First-principles data

InAl2As2Sb (Cm) | r²SCAN | atomic volume 26.7 Å^3/atom
tetragonal Ta2Ni4Al3Ga3 (I4/mmm, No. 139) | MACE-MPA-0 (machine-learned potential) | atomic volume 13.6 Å^3/atom
antifluorite dicalcium silicide, +1.5% uniaxial strain along [001] | WC | atomic volume 30.1 Å^3/atom
tetragonal Li2RaGeSe4 (I-42m, No. 121), -0.8% biaxial strain in the (001) plane | GGA-PBEsol | atomic volume 25.8 Å^3/atom
orthorhombic Y2Fe4SiGe3 (Amm2, No. 38) | GAM (remark: doubtful: it relaxed to a cell whose proportions differ from the given one's by over 8%) | atomic volume 16.2 Å^3/atom
orthorhombic Rb2CuAuO4 (Amm2, No. 38) | GGA-PBEsol | atomic volume 20.5 Å^3/atom
orthorhombic HfZrSi (Ima2, No. 46) | HSE | atomic volume 19.0 Å^3/atom
trigonal AlGa3S4F4 (P3m1, No. 156) | PBEsol+D3 | atomic volume 18.7 Å^3/atom
rock-salt strontium telluride | GGA-PBEsol | atomic volume 36.0 Å^3/atom
trigonal Sn5C (P3m1, No. 156) | PET-OMAD-S (machine-learned potential) | atomic volume 27.7 Å^3/atom
rhombohedral BaSrPdSi (R3m, No. 160) | PET-OMat-S (machine-learned potential) | atomic volume 35.9 Å^3/atom
tetragonal potassium orthovanadate (I-42m, No. 121), -1% biaxial strain in the (001) plane | PET-OMat-S (machine-learned potential) | atomic volume 20.9 Å^3/atom; vs lab value: unstrained K3VO4 (I-42m): volume = 17.82 Å³/atom (diffraction)
Lu2N (P-3m1) | optB88-vdW (remark: doubtful: the cell isn't fully relaxed) | atomic volume 18.7 Å^3/atom
3R-silver gallium oxide, -2% uniaxial strain along [0001] | LDA | atomic volume 11.6 Å^3/atom; vs lab value: unstrained AgGaO2 (Pna21): volume = 13.59 Å³/atom (293 K, diffraction)
orthorhombic Tl2O2FI (Pmm2, No. 25) | vdW-DF2 | atomic volume 22.7 Å^3/atom
Cs2AgBiBr6 (Fm-3m), at 2 GPa | LDA | atomic volume 31.9 Å^3/atom
Co4GaSn3 (Pmmm) | PET-OMat-S (machine-learned potential) | atomic volume 14.8 Å^3/atom
Sc2Si (P4/nmm) | PET-OMat-S (machine-learned potential) | atomic volume 20.3 Å^3/atom
HgGaAlTe2Se2 (C2) | r2SCAN+D3(BJ) | atomic volume 28.9 Å^3/atom
Ti4GaSn (P-6m2), -1.5% biaxial strain in the (11-20) plane | r²SCAN | atomic volume 16.8 Å^3/atom
orthorhombic PrIrPt (Imma, No. 74), -1% uniaxial strain along [100] | MACE-MPA-0 (machine-learned potential) | atomic volume 19.6 Å^3/atom
orthorhombic Hf6W3Pd2Au (Cmmm, No. 65) | r2SCAN+D3(BJ) | atomic volume 18.1 Å^3/atom
rhombohedral SbAlO3 (R3m, No. 160) | r²SCAN | atomic volume 11.4 Å^3/atom
NbAs (I41md), +1.2% biaxial strain in the (100) plane | r²SCAN | atomic volume 17.8 Å^3/atom; vs lab value: unstrained NbAs (I41md): volume = 17.39 Å³/atom (diffraction)
ScInSe2 (P63/mmc), +2% biaxial strain in the (0001) plane | r²SCAN | atomic volume 26.1 Å^3/atom
orthorhombic calcium peroxide (Immm, No. 71) | LDA | atomic volume 12.0 Å^3/atom
tetragonal Ta3Cu2 (I4/mmm, No. 139), at 4 GPa | SOGGA11 | atomic volume 16.1 Å^3/atom
monoclinic Ga3AlNAs3 (Pm, No. 6), -0.5% biaxial strain in the (001) plane | r²SCAN | atomic volume 19.0 Å^3/atom
rhombohedral In2Te (R-3m, No. 166), at 8 GPa | HSE | atomic volume 26.0 Å^3/atom
shirokshinite (KNaMg2Si4O10F2) | SevenNet-l3i5 (machine-learned potential) | atomic volume 12.7 Å^3/atom; vs lab value: volume = 12.02 Å³/atom (diffraction)
rhombohedral CsRb2Na3As2 (R-3m, No. 166) | r2SCANh | atomic volume 38.0 Å^3/atom
trigonal barium metatantalate (P-31m, No. 162), +3% biaxial strain in the (11-20) plane | GGA-PBEsol | atomic volume 15.9 Å^3/atom